- AgCuGa₂Te₃S [Cm], (001)-plane biaxial strain: +1.5%: PET-MAD-S 1.6+D3(BJ) (machine-learned potential) min. optical phonon freq. at Γ (imag. as negative) 49.28 1/cm
- MgGeN2 [R-3m]: GW (G0W0 from PBE) calculated direct band gap 4.144 eV [lab value: MgGeN2 (Pna21): band gap 4.28 eV (film, optical transmittance)]
- Au2AgIn2Sn [P-4m2], -1.5% biaxial strain in the (001) plane: LDA calculated band gap Eg 0.00 eV
- PoAl₂S₄ [I4/m]: PBEsol ⟨ε∞⟩ 7.078, zero-frequency electronic refractive index (directional average) 2.660, birefringence (ne − no) -0.477
- PtNiGeSi [Pmm2]: SevenNet-0 (machine-learned potential) formation enthalpy -0.36 eV per atom
- Ag₂In₂SeS₃ [C2], (001)-plane biaxial strain: +1.5%: SevenNet-l3i5 (machine-learned potential) E_strained − E_unstrained 2.240 meV/atom, half-trace of the in-plane stress tensor (compression negative) 0.909 GPa
- InAl2PAs2 [Imm2]: PBEsol calculated direct band gap 1.433 eV
- Pd₅In [R32]: PET-MAD-S 1.6 (machine-learned potential) formation enthalpy -0.32 eV per atom
- Sr2ZrTiN4 [P4mm]: HSE06 calculated band gap Eg 2.03 eV
- SrMgBeN₂ [I4mm]: LDA calculated band gap Eg 0.20 eV
- BAsO₄ [F-43m]: r2SCAN min. optical phonon freq. at Γ (imag. as negative) -216.7 1/cm, ⟨ε∞⟩ 2.366, zero-frequency electronic refractive index (directional average) 1.538, birefringence (ne − no) 0.000 [lab value: BAsO4 (tetragonal, I-4): refractive index 1.68 (at 589 nm)]
- Ba2SnO4 [Pbam]: r2SCAN static dielectric constant ε0 15.1